Calculated properties

[PBE] cadmium metastannate (space group Cm, no. 8), biaxial ε∥ = -1%, (100) plane: largest Cd–ligand distance in the first coordination shell = 2.348 angstrom, strain perpendicular to the (100) plane = 0.778 %
[HSE06] cesium tetrachloropalladate(II) (space group P4/mmm, no. 123): calculated min. direct gap = 3.189 eV
[PBE+D3(BJ)] Sb2SeTe2 (space group R3m), +0.8% biaxial strain in the (0001) plane: V/N = 29.7 Å³/atom [measured: unstrained Sb2SeTe2 (R-3m): volume 30.32 Å³/atom (302 K, diffraction)]
[PBE] ScIn2GaN4 (space group P3m1, no. 156), biaxial ε∥ = -1.2%, (0001) plane: hole eff. mass (directional harmonic avg.) = 0.610 m_0, strain energy Es = 3.487 meV per atom, mean in-plane stress (negative in compression) = -3.108 GPa
[PBEsol] ScCu2GaO4 (space group P312, no. 149), biaxial ε∥ = +3%, (0001) plane: V/N = 12.3 Å³/atom
[PBE] PdAuSn8 (space group C222, no. 21): density = 8.129 g/cc, average distance from each atom to its closest neighbor = 2.841 angstrom, length of lattice vector a = 6.591 angstrom, lattice constant b = 11.72 angstrom, unit cell dimension c = 6.630 angstrom, mean Pd-site bond distance (CN = 8) = 2.834 angstrom
[PBEsol] Mn4GaAlB4 (space group Cmmm, no. 65): formation energy per atom = -0.43 eV/atom
[MACE-MPA-0 (machine-learned potential)] Hf3Zr4Ge (space group Pmm2, no. 25): formation energy per atom = -0.12 eV/atom
[PBEsol] Cd5S4Se (space group Cm): formation energy per atom = -0.61 eV/atom
[PET-OMat-S (machine-learned potential)] Ni8Ge3Si5 (space group Pm): B0 = 152 GPa
[PBEsol] silver gallium telluride (space group I-42d, no. 122) (remark: doubtful): density = 5.986 g/cc [measured: density 6.05 g/cm³ (chalcopyrite, X-ray)]
[PBEsol] In2PO5 (space group P-1): electron effective mass = 0.61 m_0
[LDA] NaCl-type tin monosulfide: polycrystalline P-wave velocity = 4.557 km s⁻¹, transverse acoustic velocity vT in polycrystalline form = 2.519 km s⁻¹, Debye temperature ΘD from the average sound velocity = 293.2 K [measured: SnS (Pnma): longitudinal speed of sound 3715 m/s (ultrasonic pulse echo), transverse speed of sound 1701 m/s, or 1.701 km/s (ultrasonic pulse echo), Debye temperature 190 K (effective lattice temperature seen by Sn, high-temperature region, 119Sn Mössbauer recoil-free fraction)]
[LAK] RuWCN (space group P-6m2, no. 187) (remark: doubtful: it includes the strain energy of another functional's geometry): formation energy per atom = 0.40 eV/atom
[PBE+D3(BJ)] Ca2ZnCl6, atomically thin sheet: calculated min. direct gap = 4.799 eV
[PBEsol] RbGaH4 (space group I-4m2, no. 119), [001], [110] shear strain component = +1.5%: calculated min. direct gap = 3.658 eV
[PBE] YAlGe (space group Cmcm, no. 63): formation energy per atom = -0.67 eV/atom
[PBE] SnSiO4 (space group Cmmm, no. 65), -1% [100] uniaxial strain: largest Si–ligand distance in the first coordination shell = 1.887 angstrom, average transverse strain = 0.218 %
[vdW-DF-cx] Zr2Ti2NbN5 (space group Immm, no. 71), biaxial ε∥ = +1.5%, (100) plane: V/N = 11.0 Å³/atom
[PBE] tetragonal barium titanate, biaxial ε∥ = -2.4%, (001) plane: calculated min. direct gap = 2.587 eV [measured: unstrained BaTiO3 (tetragonal, P4mm): smallest direct gap 3.13 eV (single crystal, 298 K, from k^2 extrapolation, optical absorption edge)]
[PBEsol] Zn8S7Se (space group P3m1, no. 156), external pressure of 10 GPa: electron effective mass = 0.18 m_0
[AM05] Na2PNO6 (space group Pm, no. 6): formation energy per atom = -1.48 eV/atom
[PBE] Ni3Fe (space group Fm-3m, no. 225): V/N = 11.2 Å³/atom [measured: Ni3Fe (Pm-3m): volume 11.14 Å³/atom (diffraction)]
[PBEsol] Sn3Si4C5Ge2 (space group Cm, no. 8): formation energy per atom = 0.38 eV/atom